the study of a defect (r2SCAN, against HSE06's band edges) predicts that a substitutional lithium impurity at the magnesium site (Li_Mg) in Pb₂MgO₅ [Cmcm] has a defect formation enthalpy at mid-gap EF under the growth conditions most favourable to the defect of -0.01 eV and a defect formation energy E_f (most stable site, EF at mid-gap, growth conditions favoring the defect) of -0.01 eV.
a hybrid's calculation of manganese's light (HSE06 ΔSCF on r2SCAN+U's structure, scaled to measurement) gives double perovskite Ba₂MgTeO₆ an Eem(Mn²⁺) of 2.245 eV.
r2SCAN+rVV10 gives CaGa₄O₇ [C2/c] an electron DOS mass of 0.37 m0, a hole density-of-states effective mass of 6.20 m0, a smallest vertical gap to the next band up among states near the conduction band edge of 2.76 eV, a lightest principal electron mass of 0.36 m0, an electron effective mass in the heaviest direction of 0.39 m0 and a magnitude of the exchange splitting of the conduction band edge of 0.00 eV.
r²SCAN gives Mn2Pd5In [P4/mmm] a theoretical density of 10.22 g/cc, an energy relative to competing phases of -1 meV atom⁻¹, a cohesive energy of 4.20 eV atom⁻¹ and a DOS at EF of 0.30 per eV per atom.
r2SCAN (on a learned potential's structures, which DFT didn't relax again where its forces were small, with any size correction from that potential's own relaxations) gives La₃Ga₅O₁₂ [Ia3̄d] a lowest energy barrier for long-range migration of interstitial Cu of 0.344 eV.
r²SCAN gives AuAsSe [Pnma] a bulk modulus B0 of 56 GPa.
r²SCAN predicts that YFeAl [Imma] has a formation enthalpy of -0.27 eV atom⁻¹.
the study of doping limits (r2SCAN, against HSE06's band edges) gives Cu₂GeSe₂S [Cc] a p-type dopability limit above the valence band edge of -0.42 eV, an upper limit of the Fermi level under n-type doping, measured down from the CBM of 0.04 eV and a doping limit (lesser of n-type and p-type) of -0.42 eV.
r²SCAN gives interstitial phosphorus (Pᵢ) in Zr₄SiC₃ [P6₃/mmc] a net spin moment change of the simulation cell after inserting one phosphorus atom of 0.00 μB.
HSE06 predicts that Dy₂O₂(SO₄) [C2/c] (remark: 4f levels left out) has a theoretical VBM–CBM gap of 7.11 eV.
r²SCAN predicts that the (100) surface of Ca3Al2TiSi3O13F2 [Cc] has a surface energy γ of 0.98 J/m2.
r2SCAN+U gives NaSr7Cu8O16 [I4/mmm] a formation enthalpy of -1.85 eV atom⁻¹.
HSE06 predicts that Cu8TiSn3S12 [P1] has a theoretical density of 4.49 g/cc and an energy relative to competing phases of 19 meV atom⁻¹.
HSE06 gives Cu₂ZnSiTe₃S [P1] a theoretical VBM–CBM gap of 1.64 eV.
HSE06 predicts that ordered AgGa₀.₅Al₀.₅O₂ [P3̄m1] has a theoretical smallest direct gap of 3.79 eV.
r²SCAN gives AuInO₂ [R3̄m] (remark: no self-trapped carrier was found) a self-trapped hole (STH) binding energy of 0.00 eV.
r²SCAN gives ZrRuSi [P6̄2m] a modulus of rigidity (G) of 108 GPa and an E of 276 GPa.
r²SCAN predicts that TlThN [P4/nmm] has a net magnetic moment μ of 0.00 Bohr magnetons per atom.
In experiments on ScN (Fm-3m), the formation enthalpy is -284.5 kJ/mol (single crystal, 298 K). r2SCANh gives rock-salt ScN [Fm-3m] a formation enthalpy of -2.21 eV atom⁻¹.
vdW-DF3-opt2 gives Bi₂SnSe₄ [R3̄m] a theoretical density of 7.14 g/cc and an energy relative to competing phases of -1 meV atom⁻¹.
r2SCAN+rVV10 predicts that Ge₃Te₄ [P2₁2₁2₁] has a bulk modulus B0 of 30 GPa.
the study of adsorption in HSE06 (starting from r2SCAN's structures) predicts that the (001) Ca₂Ni₃Si₂ surface [Pmma] has an adsorption energy E_ads of H at the HSE06 level of -0.72 eV, an energy of adsorption of CO from the Heyd–Scuseria–Ernzerhof (HSE06) functional of -0.94 eV and a HSE06 adsorption energy of H relative to that of CO of 0.22 eV.
BEEF-vdW, on RPBE's structures gives the (201̄) Zr₂Ni₆Cu surface [C2/m] an OH adsorption energy (BEEF-vdW) of -2.10 eV.
r2SCAN, quasi-harmonic to first order predicts that AlHf3N2 [P63/mmc] has a mean linear thermal expansion coefficient at 300 K from r2SCAN of 7.1 ppm/°C, an average linear thermal expansion coefficient from 300 to 1000 K calculated with r2SCAN of 8.0 ppm/°C, a r2SCAN-calculated mean Grüneisen constant at 300 K of 1.64 and a constant-volume thermal pressure coefficient at 300 K from the r2SCAN functional of 3.99 MPa/K.
a fit to the RPA's screening (on r2SCAN's bands) gives ScAsSe [Pnma] a range-separation parameter of the model dielectric function of 1.31 Å⁻¹.
r²SCAN gives Ru at infinite dilution in RuRh₁₆Pt₇ [Cm] an enthalpy of solution of the dopant of -0.04 eV, a dopant solution energy at the solubility limit of 0.05 eV, a change in supercell volume induced by a single dopant atom of -1.8 Å³ and a binding energy of the impurity-vacancy pair of -0.10 eV.
PBEsol predicts that V₃GeN [Cmcm] has a modulus of rigidity (G) of 91 GPa and an E of 238 GPa.
r²SCAN predicts that Sm2Co5Ga2 [R-3m] (no spin) has a formation enthalpy of -0.11 eV atom⁻¹.
DD-RSH-CAM with spin-orbit coupling predicts that SnI₄ [P2₁/c] has a theoretical DD-RSH-CAM minimum direct gap minus fundamental gap of 0.06 eV.
HSE06 gives PbCu₂SiS₄ [P3₂21] a theoretical smallest direct gap of 2.55 eV.
HSE06 gives Sc₂GeSe₄ [Fd3̄m] a theoretical smallest direct gap of 1.29 eV and a theoretical band gap with SOC of 1.21 eV.
r²SCAN gives BiScO₄ [Cmmm] a Wulff shape elongation of 1.46, a flatness of the equilibrium crystal shape of 1.04, an area fraction of the dominant facet family in the Wulff shape of 69 %, a mean surface energy of the equilibrium morphology of 0.819 J/m2, a nanoparticle formation energy (size 5 nm) of -2.044 eV atom⁻¹ and a sphericity of the Wulff shape of 0.84.